First-principles data

## Mg<sub>2</sub>CuInSe<sub>4</sub> (I-4, #82), external pressure of 6 GPa
GLLB-SC results
theoretical VBM–CBM gap: 2.63 eV

## Hf2SSeTe2 (No. 25), at p = 0.5 GPa
DFT-r2SCAN results
theoretical VBM–CBM gap: 0.00 eV

## Ti<sub>2</sub>Mn<sub>4</sub>Al<sub>3</sub> (P-3m1, #164)
vdW-DF-C09 results
theoretical VBM–CBM gap: 0.00 eV

## Cs<sub>2</sub>SnCl<sub>6</sub> (I4/mmm, #139), input structure in space group P21/c
vdW-DF-cx results
theoretical VBM–CBM gap: 2.68 eV
experimental value: Cs2SnCl6 (vacancy-ordered double perovskite, Fm-3m): band gap 3.9 eV

## Sr<sub>2</sub>AgO<sub>2</sub>I (R-3m, #166)
DFT-HSE06 results
theoretical VBM–CBM gap: 3.80 eV

## KHSO3 (P-1), on the lattice of KHSeO3
DFT-HSE06 results
theoretical VBM–CBM gap: 6.41 eV

## UCuGe (P-6m2, #187)
rVV10 results
theoretical VBM–CBM gap: 0.00 eV

## Cd<sub>5</sub>Zn<sub>2</sub>Se<sub>3</sub>Te<sub>4</sub> (R3m, #160), +3.38% shear, axes [1-100] and [11-20]
WC results
remark: doubtful: the gap is so narrow that the bands may be crossed or inverted
theoretical VBM–CBM gap: 0.11 eV

## Cd8Mg2SeSTe8 (P1), at p = 1.5 GPa
DFT-HSE06 results
theoretical VBM–CBM gap: 1.80 eV

## BaCa3O4 (Cmmm), at 6 GPa
HSE12s results
theoretical VBM–CBM gap: 4.48 eV

## rocksalt YN (Fm-3m, #225), (110)-plane biaxial strain: +0.8%
DFT-HSE06 results
theoretical VBM–CBM gap: 1.07 eV
experimental value: unstrained YN (Fm-3m): band gap 1.5 eV

## C<sub>7</sub>H<sub>8</sub>O<sub>2</sub>Te (P-1, #2), uniaxial [010] strain of +0.75%
HSEsol results
theoretical VBM–CBM gap: 2.96 eV

## HgCd<sub>3</sub>S<sub>4</sub> (R3m, #160), with the lattice vectors of HgZn<sub>3</sub>S<sub>4</sub>
DD-r2SCANH results
theoretical VBM–CBM gap: 2.07 eV

## PtTi (R-3m, #166)
EV93 results
theoretical VBM–CBM gap: 0.00 eV

## Cd<sub>4</sub>Zn<sub>2</sub>S<sub>3</sub>Te<sub>3</sub> (P3m1, #156)
DFT-HSE06 results
theoretical VBM–CBM gap: 1.00 eV

## SrGaTaO5 (C2/c)
DFT (LDA) results
theoretical VBM–CBM gap: 3.49 eV

## HfO<sub>2</sub> (Pbcn, #60), uniaxial [001] strain of +1.5%
DFT-HSE06 results
theoretical VBM–CBM gap: 6.30 eV
experimental value: unstrained HfO2 (phase not stated): band gap 5.5 eV (approximate)

## Hf<sub>5</sub>Te<sub>4</sub> (I4/m, #87), +1.5% shear, axes [001] and [100]
DFT-PBEsol results
theoretical VBM–CBM gap: 0.00 eV

## W2SeTe3 (Pm), +1.5% biaxial strain in the (001) plane
r2SCAN+D3(BJ) results
theoretical VBM–CBM gap: 0.00 eV

## Ni3PdSn3 (Cm)
DFT-r2SCAN results
theoretical VBM–CBM gap: 0.00 eV

## Ti2MoWAg6Al6 (Fmmm), ε_[010] = +2.4%, uniaxial
WC results
theoretical VBM–CBM gap: 0.00 eV

## K<sub>2</sub>AlInSb<sub>2</sub> (Cm, #8)
TPSSh results
theoretical VBM–CBM gap: 0.81 eV

## GeI<sub>2</sub> (P6<sub>3</sub>mc, #186)
DFT-HSE06 results
theoretical VBM–CBM gap: 2.59 eV
experimental value: GeI2 (P-3m1): band gap 2.59 eV (optical measurement)

## FeIr<sub>3</sub> (I4/mmm, #139)
DFT-HSE06 results
theoretical VBM–CBM gap: 0.00 eV

## Sr<sub>2</sub>ZrTiO<sub>6</sub> (Fm-3m, #225)
HISS results
theoretical VBM–CBM gap: 4.77 eV

## SrAu<sub>2</sub> (P6/mmm, #191)
HSE12s results
theoretical VBM–CBM gap: 0.00 eV

## ThNI (P4/nmm)
rev-vdW-DF2 results
theoretical VBM–CBM gap: 2.58 eV

## Pb<sub>3</sub>MgS<sub>4</sub> (P4/mmm, #123), (001)-plane biaxial strain: +1%
SCAN0 results
theoretical VBM–CBM gap: 1.74 eV

## AlSCl (R3m, #160)
DD-r2SCANH results
theoretical VBM–CBM gap: 6.11 eV

## Ir<sub>5</sub>Pd (P4/mmm, #123), with the lattice vectors of Pt<sub>5</sub>Pd
HISS results
theoretical VBM–CBM gap: 0.00 eV

## Rb<sub>2</sub>KAg<sub>3</sub>Sb<sub>2</sub> (R-3m, #166)
GW (G0W0 from r2SCAN) results
theoretical VBM–CBM gap: 1.94 eV

## WRu<sub>3</sub>CoSi<sub>5</sub> (P4mm, #99), (001) plane strained biaxially by +2.4%, remaining dimensions unchanged
HSE12s results
theoretical VBM–CBM gap: 0.00 eV